| Compound | Symmetry | System | lab value | Method | Remark | Result |
|---|---|---|---|---|---|---|
| zirconium silicide (Zr₂Si) | I4/mcm | - | volume = 19.29 Å³/atom (diffraction) | MACE-MPA-0 (machine-learned potential) | - | cell volume per atom 19.3 Å^3/atom |
| cubic perovskite BaNbO₃ | - | - | a = 4.039 Å (diffraction) | DFT (PBEsol) | - | a-axis length 4.074 Å; mass density 6.834 g/cc; mean nearest-neighbor separation 2.206 Å; average distance from Ba to its 12 nearest neighbors 2.881 Å |
| SnZnSSe | R3m | sheet, 2 layers | - | DFT-LDA | doubtful | E_vac − E_VBM 5.23 eV |
| SrBiTe₂F | - | neutral tellurium-on-bismuth antisite in a sheet, supercell of 20 atoms | - | DFT (r2SCAN) | - | total spin magnetic moment of the cell 1 μ_B; maximum atom-resolved spin moment 0.259 μ_B |
| tungsten molybdenum sulfide (WMo₂S₆) | - | 2D form | - | rev-vdW-DF2 | - | E_vac − E_VBM 6.04 eV |
| cesium scandium indium fluoride (Cs₂ScInF₆) | Fm3̄m | - | - | hybrid DFT (HSE06) | - | calculated electronic band gap 5.15 eV |
| chromium iron telluride (CrFeTe₂) | Imm2 | - | - | PET-OMat-S (machine-learned potential) | - | B0 41 GPa |
| Zn₂SiO₄-II | - | antimony at the zinc position, 1 of 8 replaced | - | DFT (PBE) | - | substitutional energy 3.37 eV |
| Si5Ge3 | P-43m | - | - | SCAN | - | highest phonon frequency at q = 0 for the cell used in the calculation 475.3 1/cm; ΔH_mix from the Fd3̄m end members Ge and Si 24.44 meV per atom |
| Mg₄PBr₅ (101̄0) | P6̄2m | 6.8 Å thick film | - | PBE0@PBE | - | E_vac − E_VBM 6.75 eV |
| zirconium platinum silicide (ZrPtSi₂) | Pmn2₁ | - | - | SevenNet-l3i5 (machine-learned potential) | doubtful: it relaxed to a cell whose proportions differ from the given one's by over 8% | formation enthalpy -0.72 eV atom⁻¹ |
| cubic GaP (110) | - | 7.7 Å thick film | surface energy = 0.94 J/m² ((110) face, fracture energy, fracture experiments) | PBEsol+D3 | - | E_surf 1.03 J m⁻² |
| Na₃SbSe₂S₂ | Fmm2 | - | - | DFT (PBE) | - | electron effective mass 0.76 m_e |
| Ga4TaNb3O16 | I-42m | - | - | DFT (PBEsol) | - | formation enthalpy -2.36 eV atom⁻¹ |
| TiMo₃CN₃ | P3m1 | - | - | MACE-MPA-0 (machine-learned potential) | - | Hill-averaged shear modulus GH 149.2 GPa; modulus of elasticity (Hill average) 391.5 GPa; highest phonon frequency at q = 0 for the cell used in the calculation 600.5 1/cm; energy of mixing ΔE_mix (reference states: TiMo₃N₄ and TiMo₃C₄, both in space group P6̄m2) 32.95 meV per atom |
| LaIn₃ intermetallic | - | (111)-oriented film, thickness: approx. 8 Å | - | rev-vdW-DF2 | - | electron work function 3.71 eV |
| WSeTe | Cm | neutral tellurium-site vacancy (site 2 of 4), supercell of 24 atoms | - | hybrid DFT (HSE06) | - | calculated widest band gap in the vicinity of the Fermi level 0.664 eV; calculated occupied-unoccupied gap 0.664 eV |
| zirconium nickel phosphide (Zr₂NiP) | P2₁/m | (010)-oriented surface, 7.3 Å thick film | - | DFT (PBE) | - | electron work function 3.56 eV |
| zinc blende GaSb | F4̄3m | silicon at the gallium position, 6.25% Si substitution | - | RPBE | - | calculated occupied-unoccupied gap 0.000 eV |
| BN | - | (110) film, about 9 Å thick | - | MS2 | - | calculated lowest direct bandgap 3.148 eV |
| MgZnSe2 | R3m | (11-20) surface, 4.0 Å film | - | RPBE | - | E_surf 0.26 J m⁻² |
| Cd2Al3InO8 | R-3m | - | - | DFT (PBE) | - | mass density 5.579 g/cc; mean nearest-neighbor separation 2.004 Å; a-axis length 6.019 Å; c-axis length 15.61 Å; average distance from In to its 6 nearest neighbors 2.185 Å; average distance from Al to its 6 nearest neighbors 1.967 Å |
| InAlAsSb (112̄0) | P3m1 | 6.5 Å thick film | - | DFT (PBEsol) | - | mean nearest-neighbor separation 2.541 Å; geometric slab thickness excluding atomic radii 4.871 Å; shortest interatomic distance 2.421 Å |
| Nb2SeS3Br4 | Cm | - | - | PBE+D3(BJ) | - | cell volume per atom 24.1 Å^3/atom |